Calculated properties

Ba1 La3 N3 O3 Sr2 [Cm, No. 8] was studied in vdW-DF2, where its formation energy referenced to the R3m phases of BaLaNO and SrLaNO equals 6.052 meV atom⁻¹.
zinc blende CdS ([111] axis strained uniaxially by -1.5%) was studied in hybrid DFT (HSE06), where its theoretical energy gap equals 2.09 eV. When unstrained CdS (F-43m) is measured, the band gap is 2.5 eV.
F6 Hf1 Na2 [P-62m, No. 189] was studied in DFT (r2SCAN) (remark: without LO-TO splitting), where its highest-frequency Γ mode without LO–TO splitting equals 519 cm⁻¹.
Within r²SCAN+D3(BJ), ordered Al2Se0.5S2.5 [Cm, No. 8] is found to have a highest Gamma-point phonon wavenumber of the calculated cell of 541.0 cm⁻¹ and a formation energy referenced to the P3m1 phases of Al2Se3 and Al2S3 of 1.141 meV atom⁻¹.
As4 Sc7 Zr1 [I-42m, No. 121] was studied in WC (remark: doubtful: it includes the strain energy of another functional's geometry), where its formation energy equals -1.04 eV per atom.
Within WC, As1 Pd1 Sc1 [F-43m, No. 216] is found to have a theoretical energy gap of 0.49 eV.
Within DFT-PBEsol, Ag2 Ni5 [I4/mmm, No. 139] is found to have a lowest optical phonon frequency at Γ (imaginary shown as negative) of 72.17 cm⁻¹.
L12 MnNi3 [Pm-3m] (-1.6% biaxial strain in the (001) plane) was studied in DFT (LDA), where its DOS within ~0.2 eV of E_F equals 1.349 states/eV per atom, its average Fermi velocity equals 2.081 10⁵ m/s, its spin polarization near E_F equals 20.71 % and its largest atomic spin magnetic moment equals 2.853 μB. As measured, unstrained MnNi3 (Pm-3m) has an ordered moment of 3.18 μB (for Mn, ordered alloy, average Mn moment).